tetragonal Mo-Cu compound Mo₇Cu (#139) | PBEsol | cell volume per atom 15.0 Å^3/atom
trigonal Co-In compound Co₃In₂ (#164) | r2SCAN | cell volume per atom 16.0 Å^3/atom
monoclinic V-W-Mo compound V₂W₂Mo₃ (#12) | PBEsol | cell volume per atom 14.8 Å^3/atom
trigonal strontium zinc hydride (Sr₂ZnH₆) (#164) | PBEsol | cell volume per atom 11.0 Å^3/atom
AlN (F-43m) | r2SCAN+D3(BJ) | cell volume per atom 10.4 Å^3/atom; vs experiment: AlN (P63mc): volume = 10.43 Å³/atom (diffraction)
rhombohedral Ge₂S₃H₂ (#148), biaxially strained by +1.5% in the (0001) plane | rev-vdW-DF2 | cell volume per atom 20.8 Å^3/atom
trigonal Hf₃TiC₂O₂ (#164) | SevenNet-l3i5 (machine-learned potential) | cell volume per atom 12.2 Å^3/atom
paratellurite (TeO₂) | LAK | cell volume per atom 15.5 Å^3/atom; vs experiment: volume = 14.70 Å³/atom (diffraction)
rhombohedral Dy-In-Cu-Au compound DyInCu₃Au (#160) | PBEsol | cell volume per atom 16.3 Å^3/atom
hexagonal FeN₃O₃Br (#186) | LDA | cell volume per atom 16.0 Å^3/atom
orthorhombic Fe-Co-Ni compound Fe₅Co₂Ni (#35), +1% strain applied along the [100] axis | PBEsol | cell volume per atom 10.9 Å^3/atom
SeTe (C2/m), -2% biaxial strain in the (001) plane | rev-vdW-DF2 | cell volume per atom 30.1 Å^3/atom
orthorhombic tin lead silicide (Sn₅Pb₃Si₂) (#44), biaxially strained by -1.5% in the (010) plane | SevenNet-0 (machine-learned potential) (remark: doubtful: it relaxed to a cell whose proportions differ from the given one's by over 8%) | cell volume per atom 34.6 Å^3/atom
rhombohedral cesium lutetium scandium sulfide (Cs₂LuScS₄) (#166) | HSE06 | cell volume per atom 26.9 Å^3/atom
zinc-blende BeTe, biaxially strained by -0.8% in the (111) plane | HSE06 | cell volume per atom 22.0 Å^3/atom
triclinic C₁₄H₁₄N₄O₄ (#2), biaxially strained by -1.5% in the (001) plane | r2SCAN+D3(BJ) | cell volume per atom 9.1 Å^3/atom; vs experiment: unstrained C14H14N4O4 (P-1): volume = 9.93 Å³/atom (298 K, diffraction)
rhombohedral Ir-Co-Pd-Ga compound IrCo₂PdGa₄ (#166) | GAM | cell volume per atom 13.4 Å^3/atom
trigonal VW₃C₂N₂ (#156) | HSE06 | cell volume per atom 9.8 Å^3/atom
TaP (P63mc) | r2SCAN+rVV10 | cell volume per atom 19.4 Å^3/atom
monoclinic In₃GaS₄Te₂ (#8) | PET-OMAD-S (machine-learned potential) | cell volume per atom 28.4 Å^3/atom
beta-NaFeO2-type ZnGeN₂, +1% strain applied along the [001] axis | PBEsol | cell volume per atom 11.4 Å^3/atom; vs experiment: unstrained ZnGeN2 (Pna21): volume = 11.40 Å³/atom (diffraction)
triclinic C₃S₈ (#2), at 3 GPa | LDA | cell volume per atom 16.4 Å^3/atom; vs experiment: C3S8 (P-1) at ambient pressure: volume = 20.98 Å³/atom (diffraction)
tetragonal Co-Ni compound Co₃Ni₄ (#139), at 6 GPa | MEAM (force field) | cell volume per atom 10.7 Å^3/atom
rhombohedral magnesium beryllium zinc sulfide (MgBe₂Zn₂S₅) (#160), biaxially strained by -3% in the (10-10) plane | GAM | cell volume per atom 18.1 Å^3/atom